DFT-PBEsol gives triclinic Ba2LaRuO6 [No. 2] (pressure: 8 GPa) (remark: not the ground state) an atomic volume of 14.5 Å^3/atom. Experiment gives Ba2LaRuO6 (P-1) at ambient pressure a volume of 15.59 Å³/atom (diffraction).
DFT (r2SCAN) gives tetragonal La3Hg2 [No. 139] a ρ_calc of 8.853 g/cc, a mean nearest-neighbour distance of 3.319 angstrom, a unit-cell edge length a of 3.921 angstrom, a c-axis length of 19.95 angstrom and an average distance from the Hg site to its 8 nearest neighbors of 3.363 angstrom.